First-principles data

| formula | space group | method | average volume per atom [Å³ per atom] | experimental value |
|---|---|---|---|---|
| Ta | Im-3m | PET-MAD-S 1.6 (machine-learned potential) | 18 | volume 18.06 Å³/atom (diffraction) |